PBE+D3 predicts that bismuth telluride (R-3m) (-0.5% isotropic strain within the (0001) plane) has a volume of 34.8 Å3/atom. In the lab, unstrained Bi2Te3 (R-3m) shows a volume of 33.95 Å³/atom (diffraction).

LDA predicts that Mo1 Re1 S3 Se1 (P3m1) has a volume of 17.3 Å3/atom.

PBEsol gives Co3 Ge2 Pd2 Si3 (Cmmm) (at 8 GPa) a volume of 12.0 Å3/atom.

AM05 predicts that Nb1 O4 Sn1 (Cmmm) (at 3 GPa) has a volume of 12.2 Å3/atom.

PBE predicts that IrAg (P-6m2) has a volume of 15.9 Å3/atom.

SevenNet-0+D3(BJ) (machine-learned potential) gives ordered Hf0.75Zr0.25O2 (Amm2) (+0.75% isotropic strain within the (001) plane) a volume of 11.3 Å3/atom.

MACE-MPA-0+D3(BJ) (machine-learned potential) predicts that ordered MgSn0.5Si0.5N2 (C2) has a volume of 12.3 Å3/atom.

rigid-ion Morse (force field) gives monoclinic zirconium dioxide (+0.8% isotropic strain within the (010) plane) a volume of 11.9 Å3/atom. In experiments on unstrained ZrO2 (P21/c), the volume is 11.74 Å³/atom (diffraction).

PBE gives Hf3Cr2Ga6 (Pmmn) a volume of 16.3 Å3/atom.

r²SCAN gives Br1 Cd1 S2 Sb1 (C2/m) a volume of 25.3 Å3/atom. In the lab, it shows a volume of 24.56 Å³/atom (293 K, diffraction).

PBE+U gives Eu1 O7 Si2 Ti1 (Cmcm) a volume of 12.9 Å3/atom.

PBEsol gives zinc silicate (Fd-3m) a volume of 9.7 Å3/atom. When Zn2SiO4 (R-3) is measured, the volume is 12.52 Å³/atom (diffraction).

r²SCAN gives aluminum tantalate (I-4m2) a volume of 11.4 Å3/atom. As measured, AlTaO4 (C2/m) has a volume of 11.73 Å³/atom (diffraction).

PBE gives ordered Sn0.1Si0.4Ge0.5 (I-4m2) a volume of 23.3 Å3/atom.

LDA predicts that ordered AlP0.5As0.5 (R3m) has a volume of 21.1 Å3/atom.

PBE predicts that IrPd2NiGe4 (Pm) has a volume of 15.9 Å3/atom.

PET-OMat-S (machine-learned potential) gives cubic PbTiO3 (Pm-3m) (at 12 GPa) a volume of 11.8 Å3/atom. When PbTiO3 (P4mm) at ambient pressure is measured, the volume is 12.68 Å³/atom (298 K, diffraction).

PET-OMAD-S (machine-learned potential) gives Ge1 N2 O1 Si1 (P21) (+1.5% isotropic strain within the (100) plane) a volume of 13.2 Å3/atom.

r²SCAN predicts that ordered Sc0.5In0.5N (P4/mmm) (uniaxial strain ε = -0.5% along [001]) has a volume of 12.1 Å3/atom.

PBEsol predicts that ordered ScGa0.5Al0.5O3 (P-6m2) (+0.75% isotropic strain within the (10-10) plane) has a volume of 10.8 Å3/atom.

r²SCAN predicts that ZrTi3Si4 (Pm) (at 2 GPa) has a volume of 15.3 Å3/atom.

PBEsol predicts that Cs2 Li1 O4 V1 (Cmc21) (-1% isotropic strain within the (001) plane) has a volume of 18.2 Å3/atom. Measurements on unstrained Cs2 Li1 O4 V1 (Cmc21) find a volume of 19.02 Å³/atom (diffraction).

CHGNet 0.3.0 (machine-learned potential) predicts that cubic barium fluoride (Fm-3m) has a volume of 20.6 Å3/atom. In the lab, BaF2 (Fm-3m) shows a volume of 19.86 Å³/atom (diffraction).

LDA gives Hg5SeTe4 (Imm2) a volume of 32.4 Å3/atom.

PET-OMat-S+D3(BJ) (machine-learned potential) gives cubic pyrochlore cadmium pyroniobate a volume of 13.1 Å3/atom. As measured, it has a volume of 12.67 Å³/atom (diffraction).

PBE+D3(BJ) predicts that MoAsI (Pnma) has a volume of 22.2 Å3/atom.

PET-OMAD-S (machine-learned potential) gives Ir1 Mo4 Nb2 Pt1 (Pm) (uniaxial strain ε = -0.8% along [010]) a volume of 15.6 Å3/atom.

PBE gives Ag2 Al5 Co1 (P-3m1) a volume of 15.7 Å3/atom.

r²SCAN gives O8 Pb1 Si1 Sn2 (P2) a volume of 11.1 Å3/atom.

PBEsol gives ordered MgS0.2Se0.8 (I-4m2) a volume of 25.4 Å3/atom.

PET-OMat-S+D3(BJ) (machine-learned potential) predicts that La1 Lu1 O8 Ta2 (C2) (+1% isotropic strain within the (001) plane) has a volume of 12.9 Å3/atom.

PET-MAD-S 1.6 (machine-learned potential) gives Cu1 Na1 Se1 (P4/nmm) (uniaxial strain ε = -2.4% along [110]) a volume of 18.4 Å3/atom. In experiments on unstrained Cu1 Na1 Se1 (P4/nmm), the volume is 19.11 Å³/atom (diffraction).